Computed values

rock-salt NaF was studied in r2SCAN+D4, where its mean atomic volume equals 11.9 Å³/atom. As measured, NaF (Fm-3m) has a volume of 12.49 Å³/atom (341 K, diffraction).

ZnS [P63mc] (+0.8% biaxial strain in the (0001) plane) was studied in Stillinger-Weber (force field), where its mean atomic volume equals 19.9 Å³/atom. In the lab, unstrained ZnS (10-layer polytype, P63mc) shows a volume of 19.76 Å³/atom (diffraction).

AlB$_{3}$N$_{4}$ [Imm2] was studied in r2SCAN+D3(BJ), where its mean atomic volume equals 10.3 Å³/atom.

Within MACE-MPA-0+D3(BJ) (machine-learned potential), SrBaTi2O6 [Pmm2] is found to have a mean atomic volume of 12.5 Å³/atom.

Within MACE-MPA-0 (machine-learned potential), ZrSi$_{3}$O$_{8}$ [C2] is found to have a mean atomic volume of 18.2 Å³/atom.

Within non-SCC DFTB (tight binding), orthorhombic tridymite (SiO$_{2}$) [C222$_{1}$] (biaxially strained by +2% in the (001) plane) is found to have a mean atomic volume of 14.5 Å³/atom. Measurements on unstrained SiO2 (C2221) find a volume of 15.08 Å³/atom (diffraction).

NbZrN$_{2}$ [Imma] (+0.5% uniaxial deformation along [100]) was studied in DFT-PBEsol, where its mean atomic volume equals 11.1 Å³/atom.

Within MACE-MPA-0 (machine-learned potential), β-Fe$_{2}$PO$_{5}$ (biaxially strained by -1% in the (001) plane) is found to have a mean atomic volume of 11.5 Å³/atom. Experimentally, unstrained Fe2PO5 (I41/amd) has a volume of 11.08 Å³/atom (293 K, diffraction).

Within AM05, WZrN$_{2}$ [P$\bar{6}$] (biaxially strained by -1% in the (10$\bar{1}$0) plane) is found to have a mean atomic volume of 11.4 Å³/atom.

Within DFT-PBEsol, SnIn$_{4}$Ag$_{3}$ [Pm] is found to have a mean atomic volume of 22.2 Å³/atom.

Within MACE-MPA-0 (machine-learned potential), Zr$_{2}$SrBaO$_{6}$ [Amm2] (+0.75% uniaxial deformation along [010]) is found to have a mean atomic volume of 15.2 Å³/atom.

Pt$_{6}$GeSi$_{2}$ [P31m] was studied in PET-MAD-S 1.6 (machine-learned potential), where its mean atomic volume equals 15.2 Å³/atom.

Within DFT-PBEsol, Sr3Co2O5Br2 [I4/mmm] is found to have a mean atomic volume of 16.0 Å³/atom.

Ga$_{5}$P$_{4}$As [R3m] (at p = 1 GPa) was studied in GFN1-xTB (tight binding), where its mean atomic volume equals 22.4 Å³/atom.

Zr$_{3}$Hf$_{2}$C$_{5}$ [R$\bar{3}$m] (biaxially strained by -0.5% in the (10$\bar{1}$0) plane) was studied in DFT-PBE, where its mean atomic volume equals 12.8 Å³/atom.

Within rev-vdW-DF2, MnSSe [P2/m] is found to have a mean atomic volume of 18.5 Å³/atom.

Within PET-OMAD-S (machine-learned potential), ZrCo$_{2}$Si$_{6}$ [P$\bar{3}$m1] (biaxially strained by -1% in the (11$\bar{2}$0) plane) is found to have a mean atomic volume of 14.2 Å³/atom.

Ga$_{2}$InN$_{3}$ [I$\bar{4}$m2] was studied in r2SCAN+D3(BJ), where its mean atomic volume equals 12.6 Å³/atom.

In$_{5}$N$_{3}$As$_{2}$ [I$\bar{4}$m2] was studied in PET-OMat-S (machine-learned potential), where its mean atomic volume equals 20.8 Å³/atom.

Within DFT-PBE, Al$_{8}$Co$_{4}$Hf [I4/mmm] is found to have a mean atomic volume of 13.8 Å³/atom.

Within SevenNet-l3i5 (machine-learned potential), SiGe$_{3}$ [P$\bar{4}$m2] is found to have a mean atomic volume of 22.8 Å³/atom.

ZrGeO$_{4}$ [I$\bar{4}$m2] (biaxially strained by -1.5% in the (110) plane) was studied in rigid-ion Morse (force field) (remark: doubtful: it relaxed to a cell whose proportions differ from the given one's by over 8%), where its mean atomic volume equals 12.1 Å³/atom. Measurements on unstrained ZrGeO4 (I41/a) find a volume of 10.41 Å³/atom (diffraction).

Within DFT-PBEsol, NiAlCo [P3m1] is found to have a mean atomic volume of 11.4 Å³/atom.

Within DFT-PBE, ZnHf$_{3}$ [Pmm2] is found to have a mean atomic volume of 20.7 Å³/atom.

Ga$_{4}$CaO$_{7}$ [C2/c] (-3% uniaxial deformation along [001]) was studied in GFN1-xTB (tight binding), where its mean atomic volume equals 13.1 Å³/atom. In the lab, unstrained Ga4CaO7 (C2/c) shows a volume of 13.36 Å³/atom (diffraction).

Within MACE-MPA-0 (machine-learned potential), AuLi$_{2}$KO$_{2}$ [Ama2] is found to have a mean atomic volume of 15.6 Å³/atom.

PdPt$_{3}$SiGe$_{3}$ [Pm] was studied in PET-OMat-S (machine-learned potential), where its mean atomic volume equals 16.4 Å³/atom.

Li$_{6}$O$_{2}$ClBr [P4/mmm] (biaxially strained by +2% in the (001) plane) was studied in DFT (LDA), where its mean atomic volume equals 11.5 Å³/atom.

Sn$_{8}$AuNi [C222] (biaxially strained by +1.2% in the (100) plane) was studied in SevenNet-l3i5 (machine-learned potential), where its mean atomic volume equals 25.0 Å³/atom.

Ge2SeTe [Cm] (-0.75% uniaxial strain along [010]) was studied in DFT-r2SCAN, where its mean atomic volume equals 26.0 Å³/atom.

FeBa$_{2}$TeO$_{6}$ [I4/mmm] was studied in MACE-MPA-0 (machine-learned potential), where its mean atomic volume equals 14.6 Å³/atom.

CdMgTe$_{2}$ [R3m] (biaxially strained by -1% in the (0001) plane) was studied in DFT-PBEsol, where its mean atomic volume equals 33.4 Å³/atom.